Computed values

tetragonal TaMoN (tantalum molybdenum nitride) (space group P4/nmm), dilute Cu impurity | DFT-r2SCAN | copper heat of solution: 1.09 eV | solution energy of Cu at the solubility limit: 1.09 eV | Cu impurity relaxation volume Ω_rel: 0.0 Å3 | excess of the dissolution enthalpy at saturation over its element-referenced value: 0.00 eV
tetragonal Cr2RhO6 (chromium rhodium oxide) (space group P42/mnm) | DFT-r2SCAN | net magnetic moment μ: 0.33 μB per atom
pyrite-type RhTe2 | r2SCAN+rVV10 | atomic volume: 22.6 Å^3/atom [expt.: volume 22.27 Å³/atom (diffraction)]
Zr24IrO47 (space group P1) | DFT-r2SCAN | net magnetic moment μ: 0.01 μB per atom
cubic As4O6 | r2SCAN+rVV10 | atomic volume: 16.3 Å^3/atom [expt.: volume 16.98 Å³/atom (diffraction)]
tetragonal SnGe2O6 (space group P42/mnm) | the study of doping limits (r2SCAN, against HSE06's band edges) | p-type Fermi level limit above E_v: 0.65 eV | n-type doping limit (E_CBM − E_F): -1.57 eV
hexagonal CaHf2ZrN4 (calcium hafnium zirconium nitride) (space group P63/mmc) | DFT-r2SCAN | atomic volume: 12.4 Å^3/atom
Ta2Co3Al (space group P63/mmc), (21-30) surface | DFT-r2SCAN | surface energy σ: 2.83 J m⁻²
orthorhombic intermetallic NiIr (space group Pnma) | DFT-r2SCAN | E_f: 0.05 eV atom⁻¹
Ag2BeGa2O5 (space group R3m) | DFT-r2SCAN | E_f: -1.69 eV atom⁻¹
hexagonal BeNiAl4O8 (beryllium nickel aluminum oxide) (space group P63mc) | r2SCAN+U | E_f: -3.05 eV atom⁻¹
orthorhombic intermetallic Ti3Cu2ZnGa6 (space group Cmmm) | r2SCAN+rVV10 | E_f: -0.43 eV atom⁻¹